Calculated properties

Task: estimate the r2SCAN result for SrCoPd (P21/m) (remark: the magnetic order is undecided).
Answer: net magnetization 0.6 Bohr magnetons per atom

Q: What does HSE06 give for VO (R-3m)?
A: The net magnetization is 1.5 Bohr magnetons per atom.

Q: What does r2SCAN give for TiTaN₃ (#12)?
A: The E_form is -1.4 eV atom⁻¹.

Task: estimate the PBEsol+DMFT at 600 K with a fixed double counting, paramagnetic result for Ti₅Co₂NiC₅ (#51) (double counting: fixed, bands: pbesol, kelvin: 600).
Answer: charge gap of the paramagnetic DMFT solution 0.0 eV, correlation-induced mass enhancement calculated with DMFT 1.81, DMFT Sommerfeld coefficient C_el/T per formula unit 40.3 mJ/(mol K²), largest long-lived local moment along one axis in paramagnetic DMFT 0.69 μ_B and maximum DMFT instantaneous local moment √⟨m_z²⟩ 1.57 μ_B

Task: estimate the r2SCAN result for Ba2CuZrN3 (C2/m).
Answer: net magnetization 0.0 Bohr magnetons per atom

Task: estimate the r2SCAN result for MgScN (#129).
Answer: V/N 15 A^3/atom

Q: What does the learned potential PET-MAD, at its own relaxed structure and not DFT's give for NbO₂ (#12)?
A: The MLIP-relaxed volume is 11.51 A^3/atom, the MLIP formation energy (MLIP-relaxed structures) is -2.769 eV atom⁻¹ and the ML-potential decomposition energy (negative if stable, all structures relaxed with the same potential) is 22 meV/atom.
As measured, NbO2 (I41/a) has a volume of 11.69 Å³/atom (diffraction) and a formation enthalpy of -796.2 kJ/mol (298 K).

Q: What does r2SCAN give for the (131) surface of Bi2MoO6 (Cmce) (remark: perhaps lowered by a distortion)?
A: The surface energy γ is 0.5 J m-2.

Q: What does r2SCAN give for ScMn₄Si₂ (#136)?
A: The E_form is -0.4 eV atom⁻¹.

Task: estimate the r2SCAN result for TaFe₂ (202̄3) (#194).
Answer: surface energy γ 3.1 J m-2

Task: estimate the r2SCAN+U result for Ag₂CuO₂ (#71).
Answer: crystallographic density D_x 8.00 g/cm³, formation energy ΔE_cp relative to the most competing phases 50 meV/atom and Fermi-level density of states 0.13 per eV per atom

Task: estimate the r2SCAN+rVV10 result for MoAgSbS (R3m).
Answer: calculated minimum vertical gap between the valence and conduction bands 0.89 eV

Task: estimate the r2SCAN+U result for tetragonal NiCr₂O₄ (remark: the magnetic order is undecided).
Answer: maximum on-site magnetic moment 2.44 μ_B and magnetization 0.16 T
As measured, it has a saturation moment per atom of 0.04286 μB (distorted spinel, powder, magnetization). As measured, NiCr2O4 (Fddd) has an ordered moment of 1.83 μB (for Ni, 2 K, neutron powder diffraction).

Task: estimate the r2SCAN result for PdCu4 (P42/m).
Answer: shear modulus of elasticity 52 GPa and elastic modulus (E) 142 GPa

Task: estimate the r2SCAN result for Mn₂RhCu₃ (#123).
Answer: net magnetization 0.0 Bohr magnetons per atom

Q: What does PBEsol give for Cr₅Si₃ (0001) (#193)?
A: The surface energy γ is 2.5 J m-2.

Task: estimate the HSE06 result for Na2Ba3Pd4O8 (Pm).
Answer: calculated minimum vertical gap between the valence and conduction bands 3.29 eV

Task: estimate the HSEsol result for CuO (#66).
Answer: maximum on-site magnetic moment 0.68 μ_B and magnetization 0.00 T
Experiment gives CuO (C2/c) an ordered moment of 0.65 μB (for Cu).

Task: estimate the r2SCAN+rVV10 result for Ni4OsTa3Te4 (P2/m).
Answer: crystallographic density D_x 10.70 g/cm³, formation energy ΔE_cp relative to the most competing phases 55 meV/atom, cohesion energy 5.62 eV atom⁻¹ and Fermi-level density of states 0.48 per eV per atom

Task: estimate the HSE06 result for Mn₂Si₃O₈ (#2).
Answer: calculated minimum vertical gap between the valence and conduction bands 3.31 eV

Task: estimate the r2SCAN result for Hf2CuSi3 (Pmmn).
Answer: net magnetization 0.0 Bohr magnetons per atom

Q: What does r2SCAN give for CaYPt₂ (#63)?
A: The crystallographic density D_x is 9.52 g/cm³, the formation energy ΔE_cp relative to the most competing phases is 28 meV/atom, the cohesion energy is 5.53 eV atom⁻¹ and the Fermi-level density of states is 0.48 per eV per atom.

Q: What does HSE06 give for RbOs(BO3)2 (R-3)?
A: The calculated energy gap is 2.5 eV.

Task: estimate the r2SCAN result for Cu₂GeO₅ (#62).
Answer: calculated minimum vertical gap between the valence and conduction bands 0.43 eV